First-principles data

compound	space group	case	functional	remark	result	experimental value
MgTiRhTl	F$\bar{4}$3m, #216	-	WC	-	ΔE$_{f}$ -0.23 eV/atom	-
mercury telluride (HgTe)	F$\bar{4}$3m, #216	at 4 GPa	TM	-	atomic volume 32.1 A^3/atom	HgTe (F-43m) at ambient pressure: volume = 34.01 Å³/atom (diffraction)
La$_{2}$NiP$_{2}$	I4/mmm, #139	-	HSE06 hybrid DFT	-	ΔE$_{f}$ -1.28 eV/atom	-
Tl2SCl6	Immm	-	GGA-PBEsol	-	bulk modulus K 20 GPa	-
TaCuSn	P6$_{3}$/mmc, #194	-	GGA-PBEsol	-	ΔE$_{f}$ 0.09 eV/atom	-
L12 TaIr3	Pm-3m	at 2 GPa	PET-MAD-S 1.6 (machine-learned potential)	-	atomic volume 14.8 A^3/atom	TaIr3 (Pm-3m) at ambient pressure: volume = 14.67 Å³/atom (diffraction)
beta-SrSi2	I41/amd	-	GGA-PBEsol	doubtful	Drude plasma frequency for light polarized along c 2.843 eV	-
cobalt disilicide (CoSi$_{2}$)	I4/mcm, #140	-	SevenNet-0 (machine-learned potential)	-	ΔE$_{f}$ -0.37 eV/atom	CoSi2 (Fm-3m): formation enthalpy = -24.6 kcal/mol, or -0.356 eV/atom (298 K)
Cd$_{3}$Al$_{2}$Te$_{6}$	R3, #146	-	GGA-PBEsol	-	ΔE$_{f}$ -0.37 eV/atom	-
Ba2LaAuO6	Fm-3m	-	r2SCAN meta-GGA	doubtful	CBM effective mass 0.42 m₀	-
RbNaO$_{6}$	C2/m, #12	-	GGA-PBEsol	-	calculated E$_{g}$ 0.00 eV	-
NaAg$_{3}$HfS$_{4}$	P$\bar{4}$3m, #215	+3.38% shear strain between [001] and [110]	r2SCAN meta-GGA	-	frequency of the lowest Γ-point optical mode (negative values denote imaginary frequencies) 35.00 cm-1; average high-frequency dielectric constant 4.639; n$_{avg}$ (long-wavelength limit, mean over directions) 2.154	-
CsPdI$_{3}$	C2/m, #12	-	rSCAN	-	calculated direct band gap 1.341 eV	-
germanium selenide (GeSe)	Cmc2$_{1}$, #36	-	SCAN+rVV10	-	density of states within about 0.4 eV of the Fermi energy 0.088 states/eV per atom	-
NaRhSe$_{2}$	R$\bar{3}$m, #166	-	r2SCAN meta-GGA	-	CBM effective mass 0.31 m₀	-
TaV$_{4}$Mo$_{3}$	P4/mmm, #123	-	TM	-	density of states within about 0.2 eV of the Fermi energy 1.094 states/eV per atom	-